Calculated properties

RhAgNiAl5 (space group #156), at 4 GPa by r²SCAN => volume 14.7 Å³ per atom
Rh4Au2Ni5 (space group #2), at the lattice parameters of Co2Rh4Ni5 by GGA-PBEsol => density of states within about 0.4 eV of the Fermi level 1.552 states/eV per atom, spin polarisation near the Fermi level -3.28 %, largest spin moment on one atom 0.103 μB
MgCdSe2 (space group #38), ε_biax = +0.5% in the (100) plane by DD-r2SCANH => calculated band gap 2.89 eV
pyrite LiO2, at 2.5 GPa by DFT-LDA => density of states within about 0.4 eV of the Fermi level 1.130 states/eV per atom
RuIrNi3Al5 (space group #2), ordered, space group P-1, 33% unlike pairs by PET-OMat-S (machine-learned potential) => formation energy -0.56 eV per atom
CdLa2MnO6 (space group #146), ordered, space group R3, 43% unlike pairs by HSE => calculated band gap 3.66 eV
BeZn4S3Se2 (space group #160) by r²SCAN => hole mass (harmonic mean over directions) 0.416 m_e
Nb3Ni4 (space group #139), at the lattice parameters of Nb3Pt4 by r²SCAN => density of states within about 0.2 eV of the Fermi level 0.674 states/eV per atom
PbS (space group #63) by mBJ => median energy of the optical transitions 3.921 eV
orthorhombic CsPbBr3 by r2SCAN+rVV10 => hole mass (harmonic mean over directions) 1.550 m_e [expt.: hole mass = 0.24 m_e (single crystal, angle-resolved photoelectron spectroscopy)]
Al2PAs (space group #31), -1.2% axial strain in the [010] direction by GGA-PBEsol (remark: without LO-TO splitting) => highest zone-center phonon frequency 444 cm⁻¹
MnAg5Al (space group #123) by HSE => net magnetic moment 0.00 μB per atom
RhCu3Al3 (space group #160) by r²SCAN => volume 13.3 Å³ per atom
Na5Co2S4Br (space group #107) by GGA-PBEsol => net magnetic moment 0.00 μB per atom
CaFe3O4 (space group #221), magnetic moments in a 120° arrangement by DFT-LDA => net magnetic moment 0.00 μB per atom
B2 UAs by MACE-MPA-0 (machine-learned potential) => volume 21.3 Å³ per atom [expt.: UAs (Fm-3m): volume = 23.96 Å³/atom (diffraction)]
C38H22 (space group #14) by rVV10 (remark: doubtful: the cell isn't fully relaxed) => volume 10.3 Å³ per atom [expt.: volume = 10.64 Å³/atom (173 K, diffraction)]
Os8Al (space group #139), at the lattice parameters of Fe8Al by r²SCAN => density of states within about 0.2 eV of the Fermi level 0.928 states/eV per atom
PdNi3Sn3 (space group Cm) by GGA-PBEsol => volume 16.5 Å³ per atom
famatinite-type In3GaAs4 by GGA-PBEsol => shear modulus (Hill average) 29.47 GPa, Young's modulus (Hill average) 75.74 GPa, elastic constant C11 84.75 GPa, elastic constant C12 45.51 GPa, elastic constant C13 45.72 GPa, elastic constant C33 84.69 GPa
BiGaO3 (space group P4mm) by rev-vdW-DF2 => hole mass (harmonic mean over directions) 0.729 m_e
KSbF6 (space group #225) by SevenNet-0 (machine-learned potential) => lowest optical phonon at the zone centre (negative if imaginary) -74.95 cm⁻¹
NaLiSn2Cl6 (space group #146) by DFT-LDA => hole mass (harmonic mean over directions) 1.674 m_e
Co2B (space group I4/mcm), -1% uniaxial strain along [110] by GGA-PBEsol => density of states within about 0.2 eV of the Fermi level 1.020 states/eV per atom, spin polarisation near the Fermi level -48.59 %, largest spin moment on one atom 0.968 μB, energy relative to the unstrained cell 0.758 meV/atom, uniaxial stress, positive in tension -3.300 GPa [expt.: unstrained Co2B (tetragonal CuAl2-type, I4/mcm): ordered moment = 0.8 μB (for Co)]
TiNb2Mn3 (space group #123), +2.4% axial strain in the [001] direction by r²SCAN => lattice constant a 3.016 Å, lattice constant c 9.276 Å, density 7.844 g/cm³, mean distance to the nearest neighbour 2.627 Å, shortest distance from Ti to its first shell of neighbours 2.632 Å, longest distance from Ti to its first shell of neighbours 2.632 Å
Hf2TiMo3C2 (space group #156) by GGA-PBEsol => density of states within about 0.2 eV of the Fermi level 1.049 states/eV per atom
CsRbCdNiF6 (space group #216), spin-polarized, FM by GGA-PBEsol => largest spin moment on one atom 1.667 μB
NpIr2Si2 (space group #129), +2.25% axial strain in the [001] direction by MS-PBEl (remark: not the ground state) => calculated band gap 0.00 eV
Ca3GeSe4 (space group P4/mmm), on the lattice of Ca3SnSe4 by r²SCAN => mean distance to the nearest neighbour 2.952 Å, mean distance from the Ge site to its 6 nearest neighbours 2.967 Å
Y3Cu4Ge4 (space group #71) by r2SCAN+SOC => calculated band gap 0.00 eV
Ba2Y2O5 (space group #12) by r²SCAN => onset of strong absorption (10 per μm) 4.985 eV, reflectance at 589 nm 11.78 %, refractive index at 589 nm 2.045, extinction coefficient at 589 nm 0.000, refractive index at 193 nm 2.561, extinction coefficient at 193 nm 0.688
La2Cu2Au3 (space group #12), at the lattice parameters of La2Pd2Au3 by TASK => density of states within about 0.2 eV of the Fermi level 0.552 states/eV per atom